DFT results

| Crystal | Symmetry | System | Functional | Remark | Result | experiment |
|---|---|---|---|---|---|---|
| Co2SiP | C2/m, #12 | - | r2SCAN | −1.05 eV on another face | adsorption energy of NH3 by r2SCAN -0.84 eV | - |
| TlDyTe2 | R-3m, #166 | - | r²SCAN+rVV10 | 4f moments left out | net moment 0.00 μB per atom | - |
| Ba5(BO3)3Br | Pnma, #62 | - | HSE06 | - | calculated band gap 5.59 eV | - |
| Sr16AcBi7Sc7PaO48 | P-1, #2 | - | HSE06 | - | net moment 0.00 μB per atom | - |
| YSi | Cmcm | - | r²SCAN+rVV10 | - | bulk modulus 88 GPa | - |
| NaTa6Nb4S4 | P4/mmm, #123 | - | r2SCAN | - | energy of formation -0.65 eV per atom | - |
| Ga5O7(OH) | P63mc, #186 | - | r2SCAN | - | volume 9.5 Å³ per atom | - |
| ScTi3Ni12 | P-6m2, #187 | - | r2SCAN | - | mean energy of a set of vacancies 1.80 eV | - |
| Rb3Ca2SbO6 | C2/m, #12 | - | r2SCAN | - | energy of formation -2.20 eV per atom | - |
| LaNiSi | P213 | - | r2SCAN | - | shear modulus 28 GPa; Young's modulus 77 GPa | - |
| Y8Al3N6 | P-3m1, #164 | - | r2SCAN | - | volume 16.7 Å³ per atom | - |
| Ag2BeSiS4 | I-4 | (211) surface | r2SCAN | - | surface energy 0.54 J/m² | - |
| inverse spinel magnesium gallium oxide | Imma, #74 | - | r2SCAN | - | calculated band gap 3.40 eV | - |
| Rb2MgSnSe2S2 | P-421m, #113 | - | a learned potential, on slabs that it relaxed and DFT didn't | - | mean surface energy of the equilibrium shape, from slabs that a learned potential relaxed and DFT didn't 0.35 J/m²; share of the equilibrium shape on its main form of face, from slabs that a learned potential relaxed and DFT didn't 54 %; flatness of the equilibrium shape, from slabs that a learned potential relaxed and DFT didn't 1; elongation of the equilibrium shape, from slabs that a learned potential relaxed and DFT didn't 2.13; sphericity of the equilibrium shape, from slabs that a learned potential relaxed and DFT didn't 0.86 | - |
| fluorite-type magnesium difluoride | - | - | r2SCAN | - | volume 9.8 Å³ per atom | MgF2 (P42/mnm): volume = 10.87 Å³/atom (diffraction) |
| V2TeO7 | P213, #198 | - | HSE06 | - | calculated least direct gap 2.46 eV; calculated band gap with spin-orbit coupling 2.38 eV | - |
| α-quartz-type gallium orthoarsenate | P3121, #152 | neutral oxygen-site vacancy | r2SCAN | - | change of the net moment by a vacancy 0.00 μB | - |
| Hf2HgPbN | P3m1, #156 | - | r2SCAN | - | net moment 0.00 μB per atom | - |
| ScAlO3 | R-3 | (01-12) surface | r2SCAN | on (01−12), C next to Sc, H to O | energy of CH4's fragments side by side in r2SCAN 0.51 eV | - |
| TaVO5 | P4/n | - | G₀W₀@r²SCAN | - | least direct gap by G0W0 from r2SCAN 3.82 eV; excess of the least direct gap over the band gap by G0W0 from r2SCAN 0.11 eV | - |
| hexagonal GaTe | P63/mmc | - | r²SCAN+rVV10 | - | shear modulus 17 GPa; Young's modulus 42 GPa | - |
| AlZr2O4(AsO4) | I-4, #82 | - | r2SCAN | - | calculated band gap 4.25 eV | - |
| BiO(NO3) (bismuthyl nitrate) | P21/m, #11 | - | optB86b-vdW | - | calculated band gap 2.67 eV | - |
| ZnRe2N4 | Pbcm, #57 | - | HSE06 | - | calculated least direct gap 1.48 eV; calculated band gap with spin-orbit coupling 0.88 eV | - |
| Mg7Ga8SnSe12S8 | P-1, #2 | - | HSE06+D3 | - | volume 21.6 Å³ per atom | - |
| Na2Ca2PtTeO8 | P21/c, #14 | - | a learned potential, on a structure that the potential relaxed and DFT didn't | - | volume by a learned potential, on a structure that it relaxed and DFT didn't 12.27 Å³ per atom; formation energy by a learned potential, on a structure that it relaxed and DFT didn't -1.945 eV per atom; energy above rivals by a learned potential, on a structure that it relaxed and DFT didn't 52 meV per atom | - |
| Au2SiS3 | Cc, #9 | - | r²SCAN+rVV10 | - | energy of formation -0.29 eV per atom | - |
| Rb2CoSe2 | Ibam, #72 | - | r²SCAN+rVV10 | - | energy of formation -0.98 eV per atom | - |
| Al2VO4 | Imma, #74 | (110) surface plane | r2SCAN | may be polar | surface energy 1.60 J/m² | - |
| garnet-type Li3Pr3W2O12 | - | - | r2SCAN | - | energy of formation -2.94 eV per atom | - |
| Hf(CO3)2 | P21/c | - | r2SCAN | - | energy above competing phases 10 meV/atom | - |
| Cr7ThTiSn8As7O48 | C2, #5 | - | r²SCAN+U | - | volume 10.7 Å³ per atom | - |